Calculated properties

formula  space group  case  theory  remark  result  lab value
trigonal Hf3S5Te  P31m, trigonal  -  rVV10  -  directional harmonic mean hole mass ⟨1/m_h*⟩⁻¹ 0.608 m_0; Voigt–Reuss–Hill shear modulus 21.67 GPa; polycrystalline Young's modulus (Hill) 53.37 GPa; C11 119.2 GPa; C12 23.28 GPa  -
cubic ordered Sr0.75Ca0.25O  Pm-3m, cubic  neutral He at an interstitial site, 32-atom host supercell, chemical potentials taken from the elemental phases  r²SCAN+rVV10  -  defect formation energy 1.2 eV  -
RuNiGeSi  P21  -  SevenNet-0 (machine-learned potential)  -  V/N 13 Å³ per atom  -
triclinic TiNa4O4  P-1, triclinic  neutral O vacancy defect (site 2 of 4), 36-atom host supercell, chemical potentials taken from the elemental phases  r²SCAN+D3(BJ)  -  defect formation energy 6.2 eV  -
tetragonal AlMn3Cr2  P4/mmm, tetragonal  -  MACE-MPA-0 (machine-learned potential)  without LO-TO splitting  highest phonon wavenumber at q = 0 (without LO–TO splitting) 271 1/cm  -
tetragonal Co5TaTi4  P4/mmm, tetragonal  (101) facet, 11.4-Å-thick slab  PBEsol  -  E_surf 2.7 J/m2  -
tetragonal MgBa2S2I2  I4/mmm, tetragonal  -  PBEsol  -  V/N 31 Å³ per atom  -
IrIn2  -  (110) film, about 9 Å thick, with Zn for the outermost In  r2SCAN  -  theoretical bandgap 0.0 eV  -
rhombohedral GeS  R3m, rhombohedral  (11-20) facet, 7.5-Å-thick slab  PBEsol  -  ionization potential 4.9 eV  GeS (orthorhombic (GeS-type, Pnma)): ionisation energy = 5.7 eV (photoemission)
Ta6CrAlC4  P-6m2  neutral Ta vacancy (site 1 of 3), 48-atom cell  r2SCAN  -  mean radial shift ⟨Δr⟩ of the defect's first neighbours (negative if inward) 0.001 angstrom; maximum atomic displacement in the host lattice 0.104 angstrom  -
monoclinic MgIn8Se7  Cm, monoclinic  two dopants in close proximity  BEEF-vdW  doubtful: it includes the strain energy of another functional's geometry  pair interaction energy (negative = attractive) -1.080 eV  -
monoclinic InZnRbAs2  C2/m, monoclinic  -  PBEsol  -  E_form -0.3 eV per atom  -